Calculated properties

At the HSEsol level, MgCd2Zn2S5 (space group Imm2) (-1% biaxial strain in the (001) plane) shows a volume of 22 Å3/atom.
According to optB88-vdW, Ga4TeS3 (space group P3m1) (-2.25% biaxial strain in the (0001) plane) has a volume of 24 Å3/atom.
According to TM, YCr2SiP (space group I4mm, no. 107) (remark: not the ground state) has a volume of 15 Å3/atom.
According to PET-OMat-S (machine-learned potential), the Ru-Cu compound RuCu7 (space group Fm-3m, no. 225) has a volume of 12 Å3/atom.
According to r²SCAN+rVV10, Ge4I3Br5 (space group Cm) has a volume of 32 Å3/atom.
According to PBEsol+D3(BJ), the indium gallium antimonide InGaSb2 (space group Cm, no. 8) has a volume of 30 Å3/atom.
According to r²SCAN+SOC, AlGeP (space group P3m1, no. 156) has a volume of 21 Å3/atom.
According to HSE06, the hafnium tungsten nitride Hf2WN3 (space group Immm, no. 71) has a volume of 11 Å3/atom.
Measurements on Ag2CO3 (P21/m) find a volume of 12.57 Å³/atom (diffraction). At the PBEsol level, Ag2CO3 (space group P21/m) shows a volume of 12 Å3/atom.
At the PBEsol level, TlInPBi (space group Cc, no. 9) shows a volume of 32 Å3/atom.
At the PBEsol level, TlAlPAs (space group R3m, no. 160) shows a volume of 25 Å3/atom.
At the PBEsol level, Cs2Cd2SSe2 (space group C2/m, no. 12) shows a volume of 33 Å3/atom.
According to r²SCAN, the Ba-Au compound Ba2Au (space group P-3m1, no. 164) has a volume of 51 Å3/atom.
According to HSE06, the La-Cu compound LaCu (space group Cmcm, no. 63) has a volume of 26 Å3/atom.
According to PBEsol, Ta2SiP3 (space group P-4m2) has a volume of 15 Å3/atom.
According to PBEsol, the Ta-Fe-Co-Pb compound TaFeCoPb (space group F-43m, no. 216) has a volume of 15 Å3/atom.
At the vdW-DF-cx level, the ruthenium iridium silicide RuIr2Si2 (space group P-3m1, no. 164) shows a volume of 14 Å3/atom.
According to r²SCAN, KNa2Au3SbP (space group R3m, no. 160) has a volume of 25 Å3/atom.
Experiment gives unstrained HfN (Fm-3m) a volume of 11.53 Å³/atom (diffraction). According to LDA, rock-salt hafnium nitride (-0.8% uniaxial strain along [111]) has a volume of 11 Å3/atom.
At the HSE06 level, WNb2Al (space group P4/mmm) shows a volume of 17 Å3/atom.
At the r²SCAN+SOC level, Ag2ZnSiS2Se2 (space group C2, no. 5) shows a volume of 22 Å3/atom.
At the r²SCAN+D3(BJ) level, Al2AsPSe8 (space group C2, no. 5) (remark: doubtful: it relaxed to a cell whose proportions differ from the given one's by over 8%) shows a volume of 27 Å3/atom.
Experiment gives TiO2 (I41/amd) a volume of 11.17 Å³/atom (diffraction). At the r²SCAN+D3(BJ)-ATM level, anatase TiO2 (space group I41/amd) shows a volume of 11 Å3/atom.
According to r²SCAN+D3(BJ), GeBiTe3 (space group P-31m) has a volume of 34 Å3/atom.